BaFeON (No. 64); DFT-r2SCAN; energy of formation: -1.42 eV/atom
chromium phosphate (No. 74); r²SCAN+U+rVV10; net moment: 0.00 μB/atom
LaCeFe2O6 (No. 26); r²SCAN+U; largest atomic moment: 3.93 μB; magnetisation: 0.10 T
cubic perovskite NH4MnCl3 (No. 215); r²SCAN+rVV10; net moment: 0.00 μB/atom
LiLu5Ti2O12 (P-1); r²SCANh; energy of formation: -3.59 eV/atom
formic acid (CH2O2) (Pna21); r²SCAN+rVV10; calculated band gap: 5.53 eV
ZrIr3B2 (No. 191); DFT-PBE; density: 14.57 g/cm³; energy above competing phases: 70 meV/atom; cohesive energy: 7.37 eV/atom; states at Fermi level: 0.37 per eV per atom
MgFeF6 (No. 14); r²SCAN+U; density: 3.27 g/cm³; energy above competing phases: 25 meV/atom
Sr2HgPb (Fm-3m); DFT-HSE06; calculated band gap: 0.31 eV
CrRe2O6 (No. 136); DFT-r2SCAN; density: 9.22 g/cm³; cohesive energy: 5.81 eV/atom; states at Fermi level: 0.15 per eV per atom
CsKS (No. 129); DFT-r2SCAN; density: 3.12 g/cm³; energy above competing phases: 16 meV/atom
CaMnGe (No. 194); DFT-r2SCAN; largest atomic moment: 4.05 μB; magnetisation: 0.00 T; size of the spin polarisation at Fermi level: 0.0 %; lead of parallel spins over the best other order: -104 meV per magnetic atom; vs lab value: CaMnGe (P4/nmm): ordered moment 3.8 μB (powder, for Mn, neutron diffraction)